With r2SCAN meta-GGA, we obtain for CuPt-ordered In₀.₅Ga₀.₅P a calculated band-gap energy of 1.08 eV. In the lab, it shows a band gap of 1.8 eV (spontaneously ordered sample, approximate value).

Calculations on TaAs [I4₁md] with MS-B86bl yield an atomic volume of 17.2 A^3/atom.

Calculations on Al₃TiRh₄ [P4/mmm] with PET-OMat-S (machine-learned potential) (remark: without LO-TO splitting) yield a maximum zone-center phonon frequency (no LO-TO splitting) of 369 cm^-1.

With PET-OMat-S (machine-learned potential), we obtain for CdO [P6₃mc] an atomic volume of 17.1 A^3/atom. When CdO (Fm-3m) is measured, the volume is 12.94 Å³/atom (diffraction).

Calculations on ordered AlSb₀.₇₅As₀.₂₅ [R3̄m] with PET-OMAD-S (machine-learned potential) (remark: without LO-TO splitting) yield a maximum zone-center phonon frequency (no LO-TO splitting) of 271 cm^-1.

Calculations on TiNbZn₂ [P4/mmm] (uniaxial strain ∥ [100]: -1%) with OFR2 yield an atomic volume of 15.2 A^3/atom.

Calculations on ilmenite-type ZnGeO₃ with GW (G₀W₀@r2SCAN) yield a calculated band-gap energy of 4.75 eV.

Calculations on Sr₂Ca₂Mg₂P₂BiSb [Cm] with r2SCAN+D3(BJ)-ATM+SOC yield a heat of formation of -1.15 eV/atom.

With DFT (PBEsol), we obtain for Ru2NiAl3 [P-3m1] (at 7.5 GPa) an atomic volume of 12.2 A^3/atom.

With HSE06 hybrid DFT, we obtain for AgTlI₂ [I4/mcm] (at p = 2 GPa) a cell length a of 8.212 Å, a unit-cell parameter c of 7.617 Å, a mass per unit volume of 7.320 g/cm^3, an average distance from each atom to its closest neighbor of 3.033 Å, a shortest Tl nearest-neighbour distance of 3.557 Å and a longest Tl bond length in the first coordination shell of 4.106 Å. In the lab, AgTlI2 (I4/mcm) at ambient pressure shows a = 8.34, c = 7.66 Å (diffraction).

Calculations on K₂MgSiTe₄ [I4̄] with WC (remark: doubtful) yield an orientationally averaged effective hole mass (harmonic average) of 0.821 m₀.

Calculations on CdPbSn₂Te₄ [P2/m] (keeping the MgPbSn₂Te₄ lattice) with HSE06 hybrid DFT yield a calculated band-gap energy of 0.00 eV.

With DFT-LDA, we obtain for ZnSe [P6₃/mmc] a heat of formation of -0.39 eV/atom. In experiments on ZnSe (F-43m), the formation enthalpy is -163 kJ/mol (298 K).

With MACE-MPA-0 (machine-learned potential), we obtain for Cd₄HgZnTe₆ [P3m1] a heat of formation of -0.43 eV/atom.

With r2SCAN meta-GGA, we obtain for ordered In₀.₅Al₀.₅Sb [P3m1] (+4.5% (112̄0) biaxial strain) an atomic volume of 34.4 A^3/atom.

With r2SCAN meta-GGA, we obtain for AuIrSe₂ [R3̄m] an electron effective mass m* of 0.30 m₀.

Calculations on PbSn [Pmma] with TPSS yield an atomic volume of 39.5 A^3/atom.

Calculations on CdSn₂Se₃ [P3̄m1] with DFT (PBEsol) yield a heat of formation of -0.44 eV/atom.

Calculations on Ga4NAs2Sb [I-42m] with mBJ yield a calculated band-gap energy of 0.99 eV.

With DFT (PBEsol), we obtain for CuSnO₃ [Pnma] (remark: without LO-TO splitting) a maximum zone-center phonon frequency (no LO-TO splitting) of 649 cm^-1.

Calculations on ordered Hf₀.₅Ti₀.₅Se₂ [P2₁] with B1WC yield a calculated band-gap energy of 0.88 eV.

Calculations on Ni5Cu [P4/mmm] with HSE06 hybrid DFT yield a density of states N(E) averaged over approximately EF ± 0.2 eV of 0.410 states/eV per atom, a spin polarization around the Fermi energy of -50.14 % and a largest single-site spin moment (m_max) of 1.066 Bohr magnetons.

Calculations on BaSrW₂O₈ [I4̄m2] with r2SCAN meta-GGA (remark: without LO-TO splitting) yield a maximum zone-center phonon frequency (no LO-TO splitting) of 972 cm^-1.

Calculations on Zr₄Pt₂CN [P3̄m1] with HSE06 hybrid DFT yield a C33 of 313.8 GPa, a C44 of 82.51 GPa, a Poisson's ratio (Hill) of 0.331, an aggregate compressional wave velocity VP of 5.225 km s⁻¹, a S-wave velocity of the polycrystalline material of 2.626 km s⁻¹ and a Debye temperature derived from elastic moduli of 348.7 K.